formula, space group, functional, V/N [Å³ per atom], experimental value
InNb2Ta2, #12, DFT (r2SCAN), 18.8, -
Mn5Si3, Cmmm, DFT (r2SCAN), 12.0, Mn5Si3 (P63/mcm): volume 12.44 Å³/atom (diffraction)
Ag6ReBr12, R-3, r²SCAN+rVV10, 26.6, -
PuAg3Br7, #8, r²SCAN+rVV10, 31.1, -
C9H15F6N3O3PRe, #4, r²SCAN+rVV10, 9.5, -
Pt5NiFe6, #71, DFT (r2SCAN), 13.5, -
U3SrCs2S8, #160, r²SCAN+rVV10, 35.4, -
C11H15Cl2N2O3Re, #4, r²SCAN+rVV10, 10.3, -